| compound | symmetry | case | method | remark | result | experiment |
|---|---|---|---|---|---|---|
| HfO5W | Pmn21 | -1% uniaxial strain along [100] | SevenNet-0+D3(BJ) (machine-learned potential) | - | elastic strain energy 1.077 meV/atom; uniaxial stress (tension positive) -2.389 GPa | - |
| WC-type NV | P-6m2 | - | GFN1-xTB (tight binding) | - | relative energy vs. the P63/mmc polymorph -1.05 meV/atom | - |
| In2PSb | P3m1 | -3.6% biaxial strain in the (10-10) plane | RPBE | - | D(E) averaged from about 0.2 eV below to about 0.2 eV above E_F 0.050 states/eV per atom | - |
| SeTeZn2 | R3m | -1.2% biaxial strain in the (0001) plane | PET-MAD-S 1.6 (machine-learned potential) | - | elastic strain energy 2.476 meV/atom; mean in-plane stress σ_∥ (positive = tensile) -1.344 GPa | - |
| InMg2N | Cmcm | - | GGA-PBE | - | ΔE_f -0.45 eV per atom | - |
| O4ScTa | I-4m2 | - | r²SCAN | - | average volume per atom 13.2 Å3/atom | - |
| As3Ga3InP | Pm | -2.25% uniaxial strain along [010], other dimensions held | GGA-PBEsol | - | elastic strain energy 5.037 meV/atom; uniaxial stress (tension positive) -3.011 GPa | - |
| β-N4Si3 | - | at 4 GPa, started as P63 | GGA-PBEsol | - | relative enthalpy ΔH vs. the I-43d polymorph -62.82 meV/atom | - |
| Cl4Cs2Hg | P21 | - | GGA-PBEsol | - | average distance from the Cl site to its first coordination shell 2.498 Å | - |
| HfO4S4W3 | Cmmm | -1.5% biaxial strain in the (001) plane | GGA-PBE | - | D(E) averaged from about 0.4 eV below to about 0.4 eV above E_F 0.430 states/eV per atom; elastic strain energy 7.332 meV/atom; mean in-plane stress σ_∥ (positive = tensile) -5.024 GPa | - |
| NaCrSe2 | R-3m | - | LDA | - | maximum atom-resolved spin moment 2.931 μB | ordered moment 2.36 μB (for Cr, powder neutron diffraction) |
| GaGe2SbTe5 | P3m1 | +0.8% biaxial strain in the (0001) plane | rev-vdW-DF2 | - | average volume per atom 28.6 Å3/atom | - |
| rutile O2Sn | - | +0.75% shear strain between [100] and [001] | GW (G0W0@PBE) | - | computed minimum direct band gap 1.734 eV | unstrained O2Sn (P42/mnm): band gap 3.5 eV (approximate) |
| Al3GaO6 | R32 | R32 order with 38% unlike pairs | GGA-PBE | - | energy difference ΔE with respect to the R3 ordered configuration 1.868 meV/atom | - |
| HfTaNbN3 | Imm2 | at 4 GPa | GGA-PBEsol | - | longest Hf bond length in the first coordination shell 2.192 Å; volume change -1.284 % | - |
| Hf2O7Pb3 | I4/mmm | - | LAK | doubtful: it includes the strain energy of another functional's geometry | ΔE_f -2.60 eV per atom | - |
| ClLi4N | R-3m | -1% biaxial strain in the (0001) plane | PET-OMAD-S (machine-learned potential) | - | average volume per atom 12.2 Å3/atom | - |
| HfSeTe | - | two-dimensional structure, +1% biaxial strain in its plane | r²SCAN | - | valence band maximum below the vacuum level 5.11 eV | - |
| Ge4SSeTe2 | Pm | -1.5% biaxial strain in the (010) plane | HSE | - | computed minimum direct band gap 0.475 eV | - |
| Sc2InGaO6 | R3 | - | SevenNet-0 (machine-learned potential) | without LO-TO splitting | top zone-centre optical mode 613 cm^-1 | - |
| SSn | Pnma | - | GGA-PBEsol | - | bulk elastic modulus 38 GPa | bulk modulus 36.6 GPa (synchrotron powder XRD under pressure) |
| L21 Cu2InLu | - | - | PET-OMAD-S (machine-learned potential) | without LO-TO splitting | top zone-centre optical mode 153 cm^-1 | - |
| GeHf5N8 | Pm | - | GGA-PBE | - | mean bond length between the Hf site and its 4 nearest neighbours 2.074 Å | - |
| VTiO3 | Pm-3m | at 4 GPa | SCAN | - | magnetic moment 0.60 μB per atom | - |
| AgAu2CoSn4 | P2/m | - | SevenNet-l3i5 (machine-learned potential) | - | average volume per atom 22.1 Å3/atom | - |
| TaSi7C4Ge4 | P3m1 | - | r²SCAN | doubtful: it includes the strain energy of another functional's geometry | ΔE_f 0.23 eV per atom | - |
| Co2Ge | Pnma | - | GGA-PBEsol | - | D(E) averaged from about 0.4 eV below to about 0.4 eV above E_F 1.037 states/eV per atom; spin polarization near the Fermi level -21.37 %; maximum atom-resolved spin moment 0.595 μB | - |
| BiO3Ru | R3c | -2.4% biaxial strain in the (0001) plane | GGA-PBE | - | average volume per atom 12.5 Å3/atom | - |
| CoRh | P-6m2 | - | GGA-PBEsol | - | D(E) averaged from about 0.2 eV below to about 0.2 eV above E_F 1.187 states/eV per atom; mean Fermi velocity ⟨v_F⟩ 3.435 10⁵ m/s; spin polarization near the Fermi level -5.15 %; modulus of rigidity (Hill average) 126.3 GPa; E_VRH 323.1 GPa; C11 437.5 GPa | - |
| MgPbSSe | R3m | -1.6% biaxial strain in the (11-20) plane | LDA | - | electron effective mass 0.26 mₑ | - |
| Hf3SnO8 | P-4m2 | - | GGA-PBE | - | computed minimum direct band gap 2.631 eV | - |
| rocksalt SeSn | Fm-3m | - | LDA | doubtful: it includes the strain energy of another functional's geometry | ΔE_f -0.41 eV per atom | SeSn (Pnma): formation enthalpy -21.5 kcal/mol (298 K) |